First-principles data

CoAl (R-3m), +1.5% [11-20] uniaxial strain, lateral dimensions fixed by PBEsol -> net magnetization 0.32 Bohr magnetons per atom
LiFeVF<sub>6</sub> (P4<sub>2</sub>nm) by PBE+U -> net magnetization 0.00 Bohr magnetons per atom
Ca<sub>2</sub>Ti<sub>2</sub>MnO<sub>8</sub> (C2/m) by r2SCAN -> net magnetization 0.23 Bohr magnetons per atom
Mn2Os2O7 (Fd-3m) by r2SCAN -> net magnetization 1.13 Bohr magnetons per atom
NbReS<sub>4</sub> (P-6m2) by r2SCAN -> net magnetization 0.09 Bohr magnetons per atom
NiPt (I41/amd), on the lattice of NiCu by LAK -> net magnetization 0.63 Bohr magnetons per atom; vs experimental value: unstrained NiPt (disordered, Fm-3m): saturation moment per atom 0.25 μB (disordered, vibrating sample magnetometer)
Tl<sub>2</sub>Mn<sub>3</sub>O<sub>7</sub> (P-1) by r2SCAN -> net magnetization 0.75 Bohr magnetons per atom
thiospinel FeCr<sub>2</sub>S<sub>4</sub>, under an applied pressure of 5 GPa by PBEsol -> net magnetization 0.29 Bohr magnetons per atom; vs experimental value: FeCr2S4 (Fd-3m): net moment 0.269 μB/atom (at 4.2 K, by magnetometry, on a single crystal)
PdFe<sub>3</sub> (R-3m) by PW91 -> net magnetization 2.07 Bohr magnetons per atom
K2NiF4-type Sr<sub>2</sub>VO<sub>4</sub>, -1.5% (110) biaxial strain by r2SCAN -> net magnetization 0.14 Bohr magnetons per atom
PbMn5SeTe5 (P3m1) by PBE -> net magnetization 2.06 Bohr magnetons per atom
Mn<sub>5</sub>NiSnGe (Amm2), -1.5% [001] uniaxial strain, lateral dimensions fixed by PBE -> net magnetization 1.09 Bohr magnetons per atom
D03-ordered Fe<sub>3</sub>Al by r2SCAN -> net magnetization 1.83 Bohr magnetons per atom; vs experimental value: saturation moment per atom 1.3 μB
antiperovskite Co<sub>3</sub>ZnC by PBEsol -> net magnetization 0.18 Bohr magnetons per atom
LaSbTi<sub>2</sub>O<sub>6</sub> (R3) by PBEsol (remark: doubtful) -> net magnetization 0.00 Bohr magnetons per atom
CdCl2-type CoCl<sub>2</sub>, +1.6% [11-20] uniaxial strain, lateral dimensions fixed by vdW-DF-cx -> net magnetization 1.00 Bohr magnetons per atom